At the PBE level, PtMnSb (space group F$\bar{4}$3m, no. 216) shows a N(E) within ~0.2 eV of E$_{F}$ of 0.301 states/eV per atom, a ⟨v$_{F}$⟩ of 7.114 10⁵ m/s, a spin polarisation of the electronic states near the Fermi level of 67.71 % and a max. atomic spin moment m$_{s}$ of 3.783 μ_B. Measurements on it find an ordered moment of 4.02 μB (for Mn, the spin part alone, by x-ray magnetic circular dichroism).

At the PBEsol level, HfNbTiO6 (space group P3m1) shows a N(E) within ~0.2 eV of E$_{F}$ of 0.417 states/eV per atom, a spin polarisation of the electronic states near the Fermi level of 94.20 % and a max. atomic spin moment m$_{s}$ of 0.495 μ_B.

According to PBE, SiSn (space group P3m1) has a N(E) within ~0.2 eV of E$_{F}$ of 0.169 states/eV per atom.

According to PBE, cubic Laves phase yttrium dialuminide (+1.5% biaxial strain in the (001) plane) has a N(E) within ~0.2 eV of E$_{F}$ of 0.591 states/eV per atom.

According to PBE, PdNi3Si4 (space group Pm) (+2.25% biaxial strain in the (100) plane, other dimensions held) has a N(E) within ~0.2 eV of E$_{F}$ of 0.316 states/eV per atom, a strain energy of 13.75 meV per atom and a mean in-plane stress σ$_{∥}$ (positive = tensile) of 7.229 GPa.

At the PBEsol level, CuS (space group P42/mmc) (-3% uniaxial strain along [110]) shows a N(E) within ~0.2 eV of E$_{F}$ of 0.376 states/eV per atom, a ⟨v$_{F}$⟩ of 6.482 10⁵ m/s, a strain energy of 0.137 meV per atom and an applied uniaxial stress (σ > 0 for tension) of -0.086 GPa.

According to PBE, IrCaBa$_{2}$O$_{6}$ (space group Fm$\bar{3}$m, no. 225) (remark: not the ground state; doubtful) has a N(E) within ~0.2 eV of E$_{F}$ of 0.180 states/eV per atom and a spin polarisation of the electronic states near the Fermi level of 26.93 %.

At the PBEsol level, Au2In3Sb (space group R3m) (+2% biaxial strain in the (0001) plane) shows a N(E) within ~0.2 eV of E$_{F}$ of 0.380 states/eV per atom and a mean in-plane stress σ$_{∥}$ (positive = tensile) of 1.478 GPa.